Calculated properties

RhCo (space group Cmcm) by DFT-PBE (remark: not the ground state; doubtful: it includes the strain energy of another functional's geometry) -> heat of formation 0.09 eV atom⁻¹
TiCaO3 (space group Amm2) by GLLB-SC -> calculated energy band gap 4.40 eV [lab value: TiCaO3 (Pnma): band gap 3.4 eV]
CrKH3 (space group Pm-3m) by DFT-PBEsol -> lowest zone-center optical phonon frequency (negative if imaginary) 181.1 cm-1
wurtzite BeO by Tersoff (force field) -> V/N 7.4 A^3/atom [lab value: volume 6.90 Å³/atom (diffraction)]
NiYSb (space group F-43m) by DFT (LDA) -> Hill-averaged shear modulus GH 66.52 GPa, Young's modulus E in the Hill approximation 166.1 GPa, C11 226.2 GPa, C12 52.11 GPa, C44 55.50 GPa
C14 YOs2 (space group P63/mmc), -3% biaxial strain in the (0001) plane by PET-OMAD-S (machine-learned potential) -> V/N 17.1 A^3/atom
GeMnO3 (space group R-3), at the lattice parameters of GeTiO3 by DFT-HSE06 -> max. atomic spin moment ms 3.047 Bohr magnetons [lab value: unstrained GeMnO3 (orthopyroxene (enstatite type), Pbca): ordered moment 4.27 μB (for Mn, 4.2 K, first Mn sublattice, neutron diffraction)]
Ta2AlScO8 (space group P2) by DFT-r2SCAN -> mass density 7.141 g cm⁻³, average distance from each atom to its closest neighbor 1.928 Å, cell parameter a 4.657 Å, cell parameter along the b axis 5.599 Å, lattice parameter c 5.010 Å, conventional unit cell angle β 90.09 °